{"formula": "NiRhCu8", "sg": "No. 10", "xc": "PBEsol", "density [g/cm³]": 9.689, "mean distance to the nearest neighbour [Å]": 2.509, "lattice constant a [Å]": 4.370, "lattice constant b [Å]": 2.545, "lattice constant c [Å]": 10.41, "β of the conventional cell [°]": 97.41}
{"formula": "CdLa2VO6", "sg": "No. 148", "case": "constrained to the MgLa2VO6 lattice", "xc": "r2SCAN", "largest spin moment on one atom [μB]": 0.800}
{"formula": "chalcopyrite CdGeP2", "sg": "I-42d", "case": "+0.5% biaxial strain in the (001) plane", "xc": "HSE06", "lattice constant a [Å]": 5.791, "lattice constant c [Å]": 10.78, "density [g/cm³]": 4.539, "mean distance to the nearest neighbour [Å]": 2.398, "shortest distance from Cd to its first shell of neighbours [Å]": 2.573, "longest distance from Cd to its first shell of neighbours [Å]": 2.573, "experiment": "unstrained CdGeP2 (chalcopyrite, I-42d): a = 5.741, c = 10.775 Å (298 K), density = 4.48 g/cm³"}
{"formula": "ordered AuAlS1.5Se0.5", "sg": "No. 5", "xc": "MACE-MPA-0+D3(BJ) (machine-learned potential)", "lowest optical phonon at the zone centre (negative if imaginary) [cm⁻¹]": -36.73}
{"formula": "ordered AlTlS0.5Se1.5", "sg": "No. 156", "case": "-2% (0001) biaxial strain", "xc": "PBEsol", "lowest optical phonon at the zone centre (negative if imaginary) [cm⁻¹]": 30.76}
{"formula": "Sc5Co4Ni", "sg": "P4/mmm", "xc": "vdW-DF-cx", "theoretical band gap [eV]": 0.00}
{"formula": "ordered Mg0.5Zn0.5Se", "sg": "No. 156", "case": "-3% strain along the [0001] axis, no transverse cell relaxation", "xc": "B1WC", "theoretical band gap [eV]": 2.62}
{"formula": "Sr2Sc2O5", "sg": "No. 123", "xc": "r2SCAN", "volume [Å³ per atom]": 14.4}
{"formula": "Sc7InN8", "sg": "I4/mmm", "xc": "TASK", "mean electron mass [electron masses]": 0.31}
{"formula": "α-Ti", "sg": "P63/mmc", "case": "+1% uniaxial strain along [11-20]", "xc": "HSE06", "volume [Å³ per atom]": 17.3, "experiment": "unstrained Ti (P63/mmc): volume = 17.66 Å³/atom (diffraction)"}
{"formula": "CaIrO3-type MgSiO3", "xc": "TM", "theoretical band gap [eV]": 5.17, "experiment": "MgSiO3 (enstatite, Pbca): band gap = 8.8 eV (300 K, normal-incidence specular reflectance)"}
{"formula": "Co2Si", "sg": "No. 225", "case": "-1% (001) biaxial strain", "xc": "PBEsol", "volume [Å³ per atom]": 11.7, "experiment": "unstrained Co2Si (Pnma): volume = 10.89 Å³/atom (diffraction)"}
{"formula": "Cu2SiS3", "sg": "No. 36", "case": "-1% (001) biaxial strain", "xc": "PBEsol", "lowest optical phonon at the zone centre (negative if imaginary) [cm⁻¹]": 68.96}
{"formula": "ordered Zr0.5Ti0.5N", "sg": "No. 51", "xc": "r2SCAN", "lattice constant a [Å]": 5.333, "lattice constant b [Å]": 3.072, "lattice constant c [Å]": 5.318, "density [g/cm³]": 6.371, "mean distance to the nearest neighbour [Å]": 2.213}
{"formula": "Fe2PtPd", "sg": "No. 123", "case": "+2.4% (001) biaxial strain", "xc": "HISS", "remark": "doubtful: it relaxed to a cell whose proportions differ from the given one's by over 8%; without LO-TO splitting", "top optical phonon [cm⁻¹]": 217}
{"formula": "ordered Ti0.25Zr0.75", "sg": "No. 25", "xc": "SOGGA", "density of states within about 0.2 eV of the Fermi level [states/eV per atom]": 1.136}
{"formula": "AuGeAs2", "sg": "No. 12", "case": "+1.5% equibiaxial strain in (010), other strain components zero", "xc": "PET-OMat-S (machine-learned potential)", "remark": "without LO-TO splitting", "top optical phonon [cm⁻¹]": 234}
{"formula": "ordered Mg0.75Hg0.25Te", "sg": "No. 215", "xc": "TM", "volume [Å³ per atom]": 33.5}
{"formula": "NaLiMgS2", "sg": "No. 156", "xc": "PBEsol", "volume [Å³ per atom]": 19.2}
{"formula": "CaZrO3", "sg": "No. 167", "xc": "HSE06", "density [g/cm³]": 4.535, "lattice constant a [Å]": 5.699, "lattice constant c [Å]": 14.01, "mean distance from the Ca site to its 12 nearest neighbours [Å]": 2.878, "experiment": "CaZrO3 (perovskite type, Pnma): density = 4.621 g/cm³ (X-ray cell volume)"}
{"formula": "InAl3N3As", "sg": "No. 6", "case": "external pressure of 16 GPa", "xc": "HSE06", "volume [Å³ per atom]": 12.8}
{"formula": "ZrMoS4", "sg": "No. 59", "case": "ε_[100] = +1.2%, uniaxial", "xc": "rVV10", "lowest optical phonon at the zone centre (negative if imaginary) [cm⁻¹]": 23.17}
{"formula": "ordered PbS0.8Te0.2", "sg": "No. 156", "xc": "PBEsol", "hole mass (harmonic mean over directions) [m_e]": 0.640, "elastic constant C11 [GPa]": 40.74, "elastic constant C12 [GPa]": 43.72, "elastic constant C13 [GPa]": 25.78, "elastic constant C33 [GPa]": 36.62}
{"formula": "La4P3Se", "sg": "No. 139", "case": "constrained to the Y4P3Se lattice", "xc": "LAK", "density of states within about 0.2 eV of the Fermi level [states/eV per atom]": 0.215}